DFT results

buetschliite (K2CaC2O6)
functional: PBEsol
unit cell dimension a: 5.365 angstrom
cell parameter along the c axis: 18.01 angstrom
D_calc: 2.644 g/cm^3
mean distance to the closest neighbouring atom: 1.661 angstrom
experimental value: a = 5.38, c = 18.12 Å (bütschliite), density 2.61 g/cm³ (buetschliite)

TiNb3Ru4 (Cmmm), +1% uniaxial strain along [100]
functional: SevenNet-l3i5 (machine-learned potential)
volume: 15.7 Å³ per atom

PbSnSTe (Pmmn, #59)
functional: PBE
longest S–neighbour distance in the first coordination sphere: 3.127 angstrom

SnGeO4 (Cmmm), +0.8% uniaxial strain along [100]
functional: rigid-ion Morse (force field)
volume: 10.7 Å³ per atom

SrLaFeTiO6 (F-43m, #216), +1.5% [111] uniaxial strain, lateral dimensions fixed
functional: PBEsol
density of electronic states g(E) within roughly 0.2 eV on either side of the Fermi level: 0.398 states/eV per atom
spin polarisation near the Fermi level: -99.97 %
largest on-site spin moment: 0.936 μB
strain energy per atom: 2.409 meV/atom
σ_uniaxial (tensile > 0): 4.924 GPa

CrW2CN2 (Amm2)
functional: r²SCAN
density of electronic states g(E) within roughly 0.2 eV on either side of the Fermi level: 0.474 states/eV per atom

Co2Ag3Cu (P2/m, #10)
functional: EAM (force field)
frequency of the lowest Γ-point optical mode (negative values denote imaginary frequencies): 59.01 1/cm

W2SSe3 (P3m1), -1% uniaxial strain along [1-100]
functional: GFN1-xTB (tight binding)
volume: 18.2 Å³ per atom

Al4As3Sb (R3m), at 8 GPa
functional: PBE
ΔV/V: -9.905 %

KLaHf2O6 (Amm2, #38), at 8 GPa, starting from the Cm structure
functional: PBEsol
relative enthalpy ΔH vs. the Amm2 polymorph: 0.000 meV/atom

Na2HgGeO4 (Pmm2)
functional: PBE
ΔHf: -1.06 eV per atom

tantalum carbide (TaC) (P63/mmc, #194), starting prototype: NiAs
functional: LDA
calculated band gap: 0.00 eV

YGaAl4N6 (P3m1, #156)
functional: PBE
volume: 12.0 Å³ per atom

Zr4Co2In5 (P2/m, #10), biaxial ε∥ = +1.5%, (001) plane
functional: PBE
volume: 21.1 Å³ per atom

Hf8Al4CN3 (P-3m1, #164)
functional: PBEsol
unit cell dimension a: 3.186 angstrom
cell parameter along the c axis: 28.41 angstrom
D_calc: 10.57 g/cm^3
mean distance to the closest neighbouring atom: 2.404 angstrom
shortest Hf–neighbor distance in the first coordination shell: 2.222 angstrom
longest Hf–neighbour distance in the first coordination sphere: 2.232 angstrom

AuC6 (P6/mmm, #191)
functional: GFN1-xTB (tight binding)
remark: doubtful: it relaxed to a cell whose proportions differ from the given one's by over 8%
volume: 13.7 Å³ per atom

SrMg2CdH8 (P-3m1)
functional: optB88-vdW
calculated band gap: 1.94 eV

CrNbCSi (R3m, #160), biaxial ε∥ = +2%, (0001) plane
functional: PET-OMat-S (machine-learned potential)
volume: 12.9 Å³ per atom

Ba2TiMoO6 (P4/mmm)
functional: PET-OMAD-S (machine-learned potential)
elastic stiffness c44: 95.39 GPa
Poisson's ratio νH in the Hill approximation: 0.265
aggregate compressional wave velocity VP: 6.844 km/s
speed of sound (shear waves, polycrystal): 3.868 km/s
elastic-constant Debye temperature TD: 548.1 K

TiSn2S3Se3 (P3m1)
functional: r2SCAN+rVV10
directional harmonic mean hole mass ⟨1/mh*⟩⁻¹: 0.240 mₑ

Bi3AlO6 (Cm, #8)
functional: HSE06@PBE
calculated band gap: 2.37 eV

ordered Ga0.8Al0.2P0.4As0.6 (R3m, #160), biaxial ε∥ = +0.5%, (0001) plane
functional: LDA
unit cell dimension a: 3.934 angstrom
cell parameter along the c axis: 47.77 angstrom
D_calc: 4.610 g/cm^3
mean distance to the closest neighbouring atom: 2.388 angstrom
shortest Ga–neighbor distance in the first coordination shell: 2.347 angstrom
longest Ga–neighbour distance in the first coordination sphere: 2.429 angstrom

ordered Ba2PCl0.2Br0.8 (R-3m, #166)
functional: RPBE
me*: 0.47 mₑ

Li2TaPO6 (R-3, #148)
functional: MACE-MPA-0+D3(BJ) (machine-learned potential)
elastic stiffness c44: 149.3 GPa

zinc silicon nitride (ZnSiN2) (P21/c, #14), biaxial ε∥ = -1.5%, (001) plane
functional: PBE+U
me*: 0.33 mₑ

GaAlN2 (P3m1), -0.75% biaxial strain in the (11-20) plane
functional: PBE
static relative permittivity: 9.5

phosphorus (P) (Cmce, #64), under 2 GPa pressure
functional: LDA
volume: 16.3 Å³ per atom
experimental value: P (Cmce) at ambient pressure: volume 19.03 Å³/atom (293 K, diffraction)

ZrTiN2 (P4/mmm)
functional: PBE
density of electronic states g(E) within roughly 0.2 eV on either side of the Fermi level: 0.432 states/eV per atom
average electron speed at the Fermi level: 7.039 10⁵ m/s

rocksalt lanthanum nitride
functional: PET-MAD-S 1.6 (machine-learned potential)
volume: 17.9 Å³ per atom
experimental value: volume 18.30 Å³/atom (diffraction)

ordered In0.5Ga0.5P (P3m1, #156)
functional: GFN1-xTB (tight binding)
volume: 24.1 Å³ per atom

alpha-NiS (P63/mmc)
functional: PBEsol
volume: 12.8 Å³ per atom
experimental value: volume 13.60 Å³/atom (diffraction)

Hf3TiO8 (Cmmm)
functional: PBE
me*: 1.41 mₑ